Calculated properties

compound  space group  system  method  remark  result  experimental value
La2PbSnO6  R3, No. 146  -  B3LYP  -  theoretical widest gap near the Fermi level 4.317 eV; theoretical gap between filled and empty levels 4.317 eV  -
B-V2O5  C2/c  -  v2-sregTM  -  theoretical widest gap near the Fermi level 1.494 eV; theoretical gap between filled and empty levels 1.494 eV  V2O5 (Pmmn): band gap 2.2 eV (indirect)
open-framework Si (Si24)  Cmcm, No. 63  substitutional Ir dopant (site 3 of 3), 1 out of 60  HSE06  doubtful  theoretical widest gap near the Fermi level 0.503 eV; theoretical gap between filled and empty levels 0.503 eV  undoped Si (Si24, orthorhombic, Cmcm): band gap 1.3 eV (direct, approximate value)
ordered K0.4Li0.6Br  C2/m, No. 12  neutral F in an interstitial position, calculated in a cell of 30 atoms  DD-RSH-CAM  -  theoretical widest gap near the Fermi level 3.945 eV; theoretical gap between filled and empty levels 3.603 eV; net spin moment of the cell 1 μB; largest spin moment on one atom 0.378 μB  -
Mg2SnSiN4  P2221  neutral Sn vacancy, 32-atom cell  DD-r²SCANH  -  theoretical widest gap near the Fermi level 2.363 eV; theoretical gap between filled and empty levels 2.363 eV; net spin moment of the cell 4 μB; largest spin moment on one atom 0.769 μB  -
Be2Cd2Zn3S7  Cm  neutral Be vacancy (site 1 of 2), 42-atom cell  r2SCAN  doubtful: the moment doesn't fit the electron count, so bands are partly filled on this k-mesh  theoretical widest gap near the Fermi level 2.539 eV; theoretical gap between filled and empty levels 0.000 eV  -
SrCu2O2  I41/amd, No. 141  -  HISS  -  theoretical widest gap near the Fermi level 3.767 eV; theoretical gap between filled and empty levels 3.767 eV  band gap 3.3 eV (tetragonal, direct)
Mg2CdHgTe4  I-4, No. 82  -  r2SCAN  -  theoretical widest gap near the Fermi level 1.634 eV; theoretical gap between filled and empty levels 1.634 eV  -
KFeMo2O8  P-3, No. 147  neutral antisite Fe on the Mo sublattice, calculated in a cell of 36 atoms  HSE06  -  theoretical widest gap near the Fermi level 3.052 eV; theoretical gap between filled and empty levels 3.052 eV; net spin moment of the cell 17 μB; largest spin moment on one atom 4.194 μB  -
K2CuP  Cmcm  neutral Cu vacancy, 32-atom cell  HSE06  doubtful: a hybrid seldom loses a moment, so this one has probably kept a false state from its start  theoretical widest gap near the Fermi level 1.536 eV; theoretical gap between filled and empty levels 0.000 eV; net spin moment of the cell 0.000 μB; largest spin moment on one atom 0.000 μB  -
WCl3Br  C2/m, No. 12  I at the Cl position (2-fold site), I doping level: 16.7%  GW (G₀W₀@r²SCAN)  -  theoretical widest gap near the Fermi level 1.154 eV; theoretical gap between filled and empty levels 1.140 eV  -
MgSiO3 post-perovskite  -  Se at the Si position, Se doping level: 8.33%  HSE06  -  theoretical widest gap near the Fermi level 4.281 eV; theoretical gap between filled and empty levels 4.281 eV  undoped MgSiO3 (enstatite, Pbca): band gap 8.8 eV (300 K, normal-incidence specular reflectance)
Ca2LaBiO6  R-3, No. 148  S at the O position, S doping level: 4.17%  HSE06  -  theoretical widest gap near the Fermi level 3.275 eV; theoretical gap between filled and empty levels 3.275 eV  -
TiMnO4  P2/c, No. 13  -  HSE12s  not the ground state  theoretical widest gap near the Fermi level 2.660 eV; theoretical gap between filled and empty levels 2.660 eV; largest spin moment on one atom 3.060 μB  -
La2W2O9  P-1, No. 2  -  PBEsol  -  theoretical widest gap near the Fermi level 3.049 eV; theoretical gap between filled and empty levels 3.049 eV  -
Zn3Al2Se6  R3, No. 146  S at the Se position (site 1 of 4), 1 out of 24  HSE06  -  theoretical widest gap near the Fermi level 2.846 eV; theoretical gap between filled and empty levels 2.846 eV  -
Al6P5As  C222, No. 21  -  HSE06  -  theoretical widest gap near the Fermi level 2.143 eV; theoretical gap between filled and empty levels 2.143 eV  -
MgSc6HfO12  C2  neutral O vacancy (site 1 of 6), 40-atom cell  r²SCAN+D3(BJ)-ATM  -  theoretical widest gap near the Fermi level 2.951 eV; theoretical gap between filled and empty levels 1.433 eV  -
Sr2LaInTe4  P2/m, No. 10  neutral missing Sr atom (site 1 of 2), calculated in a cell of 32 atoms  HISS  doubtful: the moment doesn't fit the electron count, so bands are partly filled on this k-mesh  theoretical widest gap near the Fermi level 0.254 eV; theoretical gap between filled and empty levels 0.000 eV; net spin moment of the cell 1 μB; largest spin moment on one atom 0.144 μB  -
Zn3Mo2O9  P21/m, No. 11  Ag at the Zn position (site 3 of 3), 1 out of 6  M06-SX  doubtful  theoretical widest gap near the Fermi level 2.877 eV  -
YInGa4N6  Cm, No. 8  C at the N position (site 3 of 4), C doping level: 16.7%  r2SCAN  doubtful  theoretical widest gap near the Fermi level 0.925 eV  -
Al4N3P  Pm, No. 6  neutral missing N atom (site 2 of 3), calculated in a cell of 32 atoms  HSE06  doubtful  theoretical widest gap near the Fermi level 0.545 eV; net spin moment of the cell 0.500 μB; largest spin moment on one atom 0.063 μB  -
In4P3As  P3m1  Sn substituting for In (site 4 of 8), 1 in 24  HSE06  -  theoretical widest gap near the Fermi level 0.713 eV; theoretical gap between filled and empty levels 0.000 eV  -
LiYF4  I41/a, No. 88  Hf at the Y position, 1 out of 4  HSE06  -  theoretical widest gap near the Fermi level 7.847 eV; theoretical gap between filled and empty levels 2.208 eV; net spin moment of the cell 1 μB  undoped LiYF4 (I41/a): band gap 10.48 eV
In2AlN3  R3, No. 146  -  HSE06  -  theoretical widest gap near the Fermi level 1.716 eV; theoretical gap between filled and empty levels 1.716 eV  -
Ba3SrTa2O9  P-3m1, No. 164  Y at the Ta position, 1 out of 4  PBEsol  -  theoretical widest gap near the Fermi level 3.091 eV; theoretical gap between filled and empty levels 0.000 eV  -
Cd3HgZn4S8  Pm, No. 6  Li at the Zn position (site 1 of 4), 1 out of 8  vdW-DF-cx  -  theoretical widest gap near the Fermi level 1.355 eV; theoretical gap between filled and empty levels 0.000 eV  -
YCuOSe  P4/nmm, No. 129  -  evGW0@r²SCAN  -  theoretical widest gap near the Fermi level 2.066 eV; theoretical gap between filled and empty levels 2.066 eV  band gap 2.58 eV (tetragonal layered LaCuOS-type, powder, diffuse reflectance)
Lu2S2Te  Immm  P substituting for S, 1 in 10  DD-r²SCANH  -  theoretical widest gap near the Fermi level 1.518 eV; theoretical gap between filled and empty levels 0.758 eV; net spin moment of the cell 1 μB; largest spin moment on one atom 0.473 μB  -
W2S3Te  P3m1  P substituting for S (site 2 of 6), 1 in 18  HLE17  doubtful  theoretical widest gap near the Fermi level 0.276 eV  -
Be2Sn2P3As  C2, No. 5  -  LDA  -  theoretical widest gap near the Fermi level 0.755 eV; theoretical gap between filled and empty levels 0.755 eV  -
double perovskite Ca2CoTeO6  -  -  HSE12s  -  theoretical widest gap near the Fermi level 4.274 eV; theoretical gap between filled and empty levels 4.274 eV; largest spin moment on one atom 2.755 μB  ordered moment 2.37 μB (for Co, at 2.2 K, by neutron diffraction, on a powder)